Computed values

(001)-oriented Co6IrNi5 surface (space group Immm, #71), d_slab = 5.2 Å
functional: DFT-r2SCAN
density of states within about 0.2 eV of the Fermi level: 0.727 states/eV per atom
spin polarisation near the Fermi level: -63.69 %
largest spin moment on one atom: 2.155 μB

GeNaP (space group R3m, #160), neutral V_P, 48-atom simulation cell
functional: DFT-HSE06
calculated gap between filled and empty levels: 0.000 eV

delafossite copper(I) gallium oxide, Na_Ga, dopant: Na, 7.69%
functional: CAM-B3LYP
calculated widest gap near the Fermi level: 2.253 eV
net spin moment of the cell: 2 μB
largest spin moment on one atom: 0.321 μB
lab value: undoped CuGaO2 (R-3m): band gap 2.55 eV (powder, optical absorption)

NiTeO2 (space group P1), Au substituting for Ni (4-fold site), 1 in 8
functional: CAM-B3LYP
calculated widest gap near the Fermi level: 3.256 eV
calculated gap between filled and empty levels: 3.256 eV
net spin moment of the cell: 1 μB
largest spin moment on one atom: 1.637 μB